Computed values

Zr-V-W compound ZrV4W (F-43m) by r2SCAN => DOS within ~0.2 eV of EF 1.466 states/eV per atom
Al4AsS3 (I4/mmm) by optPBE-vdW => DOS within ~0.2 eV of EF 0.337 states/eV per atom
Ta2FeCoPt4 (Cmmm) by HSE06 => DOS within ~0.2 eV of EF 0.212 states/eV per atom, spin polarization near EF -25.46 %, largest local spin magnetic moment μ_spin 2.899 Bohr magnetons
Mn-Ni-Ga compound MnNi3Ga2 (P-3m1) by LDA => DOS within ~0.2 eV of EF 0.602 states/eV per atom, spin polarization near EF -28.88 %, largest local spin magnetic moment μ_spin 2.993 Bohr magnetons
cesium lithium zinc fluoride CsLiZnF6 (P312), at the lattice parameters of CsLiHgF6 by r2SCAN+D3(BJ)-ATM => DOS within ~0.2 eV of EF 1.189 states/eV per atom
rhodium zinc silicide Rh2ZnSi (P4/mmm) by MS-PBEl => DOS within ~0.2 eV of EF 0.333 states/eV per atom, average Fermi velocity 5.656 10⁵ m/s
tantalum (Im-3m), +2.4% axial strain in the [111] direction by PBEsol => DOS within ~0.2 eV of EF 1.367 states/eV per atom, average Fermi velocity 5.884 10⁵ m/s, ħω_p (directional average) 9.007 eV, intraband plasma frequency ωp (E ∥ ab) 8.996 eV, c-axis Drude plasma frequency 9.027 eV, (ρλ)_avg over directions 4.136 10⁻¹⁶ Ω m² [experiment: unstrained Ta (Im-3m): plasma energy 7.2 eV (295 K, Drude fit)]
Al-Ir compound Al2Ir (Pmmm) by PBEsol => DOS within ~0.2 eV of EF 0.315 states/eV per atom, ħω_p (directional average) 5.059 eV, (ρλ)_avg over directions 13.88 10⁻¹⁶ Ω m²